DFT results

Calculations on the (110) surface plane of Rb2NaCrF6 [Fm-3m, #225] (d_slab = 11.9 Å) with HISS yield a theoretical band gap of 6.43 eV.
With PBEsol+D3(BJ), we obtain for the (010) surface plane of RbTlCdSe2 [C2/m, #12] (d_slab = 6.6 Å) (remark: doubtful: it includes the strain energy of another functional's geometry) a surface energy of 0.53 J/m².
With r2SCAN, we obtain for the point defect Ga_Al× (next to 4 N) in Ga6Al2N5As3 [P1, #1] (simulation box of 32 atoms) a mean outward shift of the defect site's first shell of neighbours of 0.057 Å and a largest shift of a host atom of 0.061 Å.
Calculations on the point defect Ge_P in chalcopyrite magnesium silicon diphosphide [I-42d, #122] (1 in every 20 substituted) with HSE06 yield a theoretical widest gap near the Fermi level of 1.098 eV, a theoretical gap between filled and empty levels of 1.098 eV, a net spin moment of the cell of 1 μB and a largest spin moment on one atom of 0.291 μB. As measured, undoped MgSiP2 (chalcopyrite, I-42d) has a band gap of 2.34 eV (UV-vis-NIR transmittance).
Calculations on Ta6W5Ru [Immm, #71] with PBEsol yield an elastic Debye temperature of 327.6 K.
Calculations on Ca2ScAg3 [P4/mmm] with r2SCAN+D3(BJ)-ATM yield a density of states within about 0.4 eV of the Fermi level of 0.683 states/eV per atom.
With HSE06, we obtain for the (110) surface plane of Hf2Ru [P4/mmm, #123] (d_slab = 6.8 Å) a work function of 4.15 eV.
Calculations on the (11-20) surface plane of NbPtCu [P-6m2, #187] (d_slab = 8.6 Å) with r2SCAN yield a work function of 4.69 eV.
With GAM, we obtain for the point defect Sn_Al in ScCu4Al [F-43m, #216] (1 in every 4 substituted) a density of states within about 0.4 eV of the Fermi level of 0.304 states/eV per atom.
Calculations on a sheet of V2Sn2S5Se3 [Cm, #8] (thickness of 2 layers) with HSE06+D3(BJ) (remark: doubtful: this k-mesh is coarse for a metal) yield a work function of 6.51 eV.
Calculations on a neutral Y vacancy (site 1 of 2) in Y8Sn5Bi [I-4] (28-atom cell) with LDA yield a density of states within about 0.4 eV of the Fermi level of 0.488 states/eV per atom.
With r2SCAN, we obtain for Pt7ZnSi2 [I4/mmm] a density of states within about 0.4 eV of the Fermi level of 0.391 states/eV per atom.
Calculations on the point defect Pt_Co in ZrCo4Au [F-43m, #216] (1 in every 16 substituted) with PBEsol yield a substitution energy of -0.59 eV.
With PBEsol, we obtain for Ba2OHI [C2/m, #12] (remark: without LO-TO splitting) a highest zone-center phonon of 892 cm⁻¹.
With r2SCAN+D4, we obtain for a sheet of GaCl [C2/m] (2 layers) a hole mass (harmonic mean over directions) of 0.115 m_e.
Calculations on the (11-20) surface plane of MgCo4Ga3 [R-3m, #166] (d_slab = 8.1 Å) with PBEsol yield a surface energy of 1.96 J/m².
With r2SCAN, we obtain for the point defect Zr_Ni× (5-fold site) in Zr2PtNi3Si4 [P-4m2, #115] (simulation box of 40 atoms) a mean outward shift of the defect site's first shell of neighbours of 0.302 Å and a largest shift of a host atom of 0.421 Å.
Calculations on the (11-20) surface plane of La2Zr3Zn2 [R3m, #160] (d_slab = 12.7 Å) with r2SCAN yield a mean distance to the nearest neighbour of 2.933 Å, a distance between the film's outermost nuclei of 10.60 Å and a shortest distance between two atoms of 2.679 Å.
Calculations on the (11-20) surface plane of RuIrNi2Al4 [R-3m, #166] (d_slab = 10.4 Å) with r2SCAN yield a work function of 4.93 eV.
Calculations on the (101) surface plane of BaNiAuP [P4/nmm, #129] (d_slab = 7.3 Å) with PBEsol yield a surface energy of 0.86 J/m².
Calculations on HgGeTe [P3m1] with HSE06 yield a density of states within about 0.4 eV of the Fermi level of 0.206 states/eV per atom.
With HSE06, we obtain for Sr4Cu4Sc3AlN4 [I4mm, #107] a volume of 19.4 Å³ per atom.
Calculations on a neutral Sb vacancy (site 7 of 7) in In3Ga4Sb7 [P1] (28-atom cell, from the pure elements) with PBEsol yield a formation energy of 2.42 eV.
With SevenNet-0 (machine-learned potential), we obtain for NbTe2Se [Pm, #6] (remark: doubtful: it includes the strain energy of another functional's geometry) an energy of mixing from NbTe3 and NbSe3 in the P21/m structure of 1.191 meV/atom.
With r2SCAN+D3(BJ), we obtain for HfZrS4 [Cm, #8] a density of 4.851 g/cm³, a mean distance to the nearest neighbour of 2.539 Å, a lattice constant a of 24.48 Å, a lattice constant b of 3.647 Å, a lattice constant c of 6.317 Å and a β of the conventional cell of 105.0 °.
With r2SCAN+SOC, we obtain for the point defect Sr_La (12-fold site) in MgLaSn2 [I-42m, #121] (1 in every 8 substituted) a density of states within about 0.4 eV of the Fermi level of 0.319 states/eV per atom.
With r2SCAN, we obtain for the point defect V_F× (12-fold site) in Na2ThF6 [P321, #150] (simulation box of 27 atoms) a net spin moment of the cell of 1 μB and a largest spin moment on one atom of 0.115 μB.
Calculations on a (110) film of K2NaZnF6 (about 9 Å thick, with Br for the outermost F) with PBEsol (remark: doubtful) yield a work function of 6.39 eV.
Calculations on cubic ReO3 [Pm-3m] with SOGGA yield a density of states within about 0.4 eV of the Fermi level of 0.233 states/eV per atom.
Calculations on the point defect Mg_Si (6-fold site) in γ-trisilicon tetranitride (Mg doping level: 16.7%) with TPSS yield a net spin moment of the cell of 1.991 μB and a largest spin moment on one atom of 0.236 μB.
With PET-MAD-S 1.6 (machine-learned potential), we obtain for the (010) surface of VW2GeSi5 [Fmm2] (13.6 Å film) a surface energy of 2.36 J/m².
With HSE06, we obtain for a neutral C vacancy in Zr2C [P-3m1] (27-atom cell) a density of states within about 0.4 eV of the Fermi level of 0.585 states/eV per atom.